- K2V4O10(TeO3) (space group P1): HSEsol mean atomic volume 18.1 Å3/atom
- AgCd4P11 (space group F-43m): r2SCAN+rVV10 mean atomic volume 22.0 Å3/atom
- Sc4Nb5C4N5 (space group P-3m1): PBEsol mean atomic volume 11.0 Å3/atom
- Cu5Be5Zn2 (space group P4mm): r2SCAN mean atomic volume 10.2 Å3/atom
- α-SrCN2 (space group Pnma): r2SCAN mean atomic volume 16.7 Å3/atom; vs experimental value: SrCN2 (R-3m): volume = 17.12 Å³/atom (293 K, diffraction)
- defect pyrochlore CsW2O6: r2SCAN+rVV10 mean atomic volume 15.2 Å3/atom
- NaPdCd10In2 (space group Ibam), spin polarization neglected: r2SCAN mean atomic volume 23.0 Å3/atom
- Rb4Pd (space group Cmcm): r2SCAN+rVV10 mean atomic volume 65.5 Å3/atom
- CsMgAlP2 (space group Cccm): HSE06 mean atomic volume 26.4 Å3/atom
- Y2Bi2O7 (space group P2_1): r2SCAN mean atomic volume 14.6 Å3/atom
- ScGa3S6 (space group P-31c): r2SCAN mean atomic volume 29.0 Å3/atom
- KGdS2 (space group R-3m): HSE06 mean atomic volume 26.6 Å3/atom; vs experimental value: volume = 26.20 Å³/atom (303 K, diffraction)
- SrMgNiH4 (space group P213): r2SCAN mean atomic volume 11.6 Å3/atom; vs experimental value: volume = 11.71 Å³/atom (diffraction)
- Be7SiN6 (space group P-3m1): r2SCAN mean atomic volume 7.3 Å3/atom
- ScAl13N14 (space group P3): r2SCAN mean atomic volume 10.7 Å3/atom
- tin(II) tungstate (SnWO4) (space group P-1): r2SCAN+rVV10 mean atomic volume 14.7 Å3/atom; vs experimental value: SnWO4 (Pnna): volume = 13.65 Å³/atom (diffraction)
- Li2Sr2Ca2Ge2Te4Se3 (space group R-3m): r2SCAN+rVV10 mean atomic volume 28.3 Å3/atom
- LiGdTi2O6 (space group Cmc2_1): r2SCAN mean atomic volume 11.3 Å3/atom
- Bi3Sb4 (space group R-3m): r2SCAN+D4 mean atomic volume 31.1 Å3/atom
- PrRuO4 (space group P2_1/c): r2SCAN+U mean atomic volume 12.9 Å3/atom
- GaSiSe (space group R-3m): r2SCAN+rVV10 mean atomic volume 23.2 Å3/atom
- Li3TlF6 (space group R3): r2SCAN+rVV10 mean atomic volume 10.6 Å3/atom
- La3Tm (space group Pm-3m): r2SCAN mean atomic volume 35.4 Å3/atom
- Ca4Ta2O9 (space group P-3c1): r2SCAN mean atomic volume 13.4 Å3/atom
- YSiHBrF3 (space group Pm): r2SCAN mean atomic volume 17.6 Å3/atom
- MnTiSe2 (space group P-6m2): r2SCAN mean atomic volume 18.6 Å3/atom
- SiO(SO3) (space group P21/c): r2SCAN+rVV10 mean atomic volume 13.8 Å3/atom
- Ba4BiNSe (space group I4mm): HSE06 mean atomic volume 36.1 Å3/atom
- ZnCoAlO4 (space group Imma): r2SCAN mean atomic volume 9.4 Å3/atom
- Cs3AgAl4O8 (space group Cmcm): r2SCAN mean atomic volume 16.2 Å3/atom
- CaMo2O7 (space group P2_1): r2SCANh mean atomic volume 18.5 Å3/atom
- lanthanum gallium oxide (LaGaO3) (space group Pm-3m): r2SCAN mean atomic volume 11.7 Å3/atom; vs experimental value: LaGaO3 (Pnma): volume = 11.74 Å³/atom (diffraction)